Computed values

## ZnSe, -3% uniaxial strain along [001]
PBEsol results
remark: without LO-TO splitting
highest-frequency Γ mode without LO–TO splitting: 212 cm⁻¹
measured: unstrained ZnSe (zinc blende, F-43m): highest zone-centre phonon = 205 cm⁻¹ (powder, 300 K, Raman scattering)

## L10 FePt (P4/mmm), +3% uniaxial strain along [100]
r2SCAN results
lowest zone-center optical phonon frequency (negative if imaginary): 159.3 cm⁻¹

## Ta4CO (C2/m)
r2SCAN results
volume: 13.6 Å³ per atom

## NaLi₅Cl₃Br₃ (P1)
HSE06 results
density: 2.308 g/cc
mean nearest-neighbor separation: 2.446 Å
lattice parameter along the a axis: 5.806 Å
b: 7.043 Å
unit-cell edge length c: 8.170 Å
Li–neighbour distance averaged over the 4 closest atoms: 2.468 Å

## CaSc₂ZrO₆ (R-3)
r2SCAN results
Θ_D (elastic): 613.5 K

## CdInGaSiO₆ (R3)
HSE06 results
calculated energy band gap: 3.67 eV

## Pb₃Cl₃IBr₂ (R3)
HSE06+BSE results
index of refraction at 589 nm (excitons included): 2.483

## Ti₃WPd₂ (Cmmm)
WC results
density of states N(E) averaged over approximately E_F ± 0.2 eV: 0.963 states/eV per atom

## TiV₂C (Cmcm)
PET-OMat-S (machine-learned potential) results
VRH shear modulus G: 102.1 GPa
Hill-averaged Young's modulus: 264.2 GPa
polycrystalline Poisson's ratio ν (Hill average): 0.294
longitudinal sound velocity v_l (polycrystalline): 7.778 km s⁻¹
transverse acoustic velocity v_T in polycrystalline form: 4.204 km s⁻¹
Θ_D (elastic): 616.7 K

## Mo₂SSeTe₂ (Pm), on the lattice of Ti2SSeTe2
HSE06 results
calculated energy band gap: 0.00 eV

## TaWSe₃Te (P3m1)
r²SCAN+rVV10 results
density of states N(E) averaged over approximately E_F ± 0.2 eV: 0.493 states/eV per atom

## Ru (Fm-3m)
LDA (VWN) results
calculated energy band gap: 0.00 eV
measured: Ru (P63/mmc): band gap = 0 eV (a metal, no gap)